First-principles data

Within PBE, hexagonal Y3Mg3FeSb2 [P-62m] is found to have a computed band gap of 0.00 eV.
orthorhombic MgCN2 [Pnnm] was studied in TASK, where its computed band gap equals 5.94 eV.
BaAuRuO5 [Imma] was studied in r2SCAN, where its computed band gap equals 0.14 eV.
monoclinic ZnCo2S4 [C2/m] was studied in HSE06, where its computed band gap equals 1.29 eV.
MnHfO2F2 [I41md] was studied in r2SCAN+U, where its computed band gap equals 4.09 eV.
monoclinic CmBO3 [P2_1] was studied in HSE06, where its computed band gap equals 5.79 eV.
Within HSE06, tetragonal Cs2ZnSiTe4 [I-42m] is found to have a computed band gap of 2.00 eV.
beta-ReO2 was studied in PBEsol, where its computed band gap equals 0.00 eV.
Within r2SCAN, orthorhombic TiCrAs [Pnma] is found to have a computed band gap of 0.00 eV.
Within r2SCAN, rhombohedral Si2P3H5 [R3] is found to have a computed band gap of 3.60 eV.
Within HSE06, monoclinic NbTe2I2 [C2/m] is found to have a computed band gap of 1.02 eV.
Within r2SCAN+rVV10, cubic Cs2RbBiCl6 [Fm-3m] is found to have a computed band gap of 4.41 eV.
Within HSE06, orthorhombic ordered Hf0.4Zr0.6O2 [Imm2] is found to have a computed band gap of 5.58 eV.
Within HSE06, K2Cd3Te4 [P42/mcm] is found to have a computed band gap of 1.96 eV. As measured, K2Cd3Te4 (phase not stated) has a band gap of 2.26 eV.
Within HSE06, RbHgF3 [P4/mmm] is found to have a computed band gap of 3.62 eV.
Within PBE, monoclinic Zr2SiO6 [C2/c] is found to have a computed band gap of 4.12 eV.
Within r2SCAN, cubic PdSO4 [Im-3m] is found to have a computed band gap of 0.61 eV.
Within r2SCANh, trigonal AlSiCN [P3m1] is found to have a computed band gap of 4.50 eV.
Within HSE06, orthorhombic K2Tl4Cu3Cl10 [Pmm2] is found to have a computed band gap of 0.00 eV.
rhombohedral Sr2ZnSi [R3m] was studied in r2SCAN, where its computed band gap equals 0.00 eV.
Within r2SCAN+rVV10, hexagonal BiSCl [P6_3mc] is found to have a computed band gap of 1.93 eV. In experiments on BiSCl (Pnma), the band gap is 1.89 eV (experimental value quoted from Springer Materials).
monoclinic CoMnO3(OH) [Pm] was studied in HSE06, where its computed band gap equals 2.53 eV.
Within HSE06, monoclinic TmAgTe2 [P2/m] (remark: 4f levels left out) is found to have a computed band gap of 1.36 eV.
monoclinic BiCl3 [P2_1/c] was studied in HSE06, where its computed band gap equals 4.06 eV.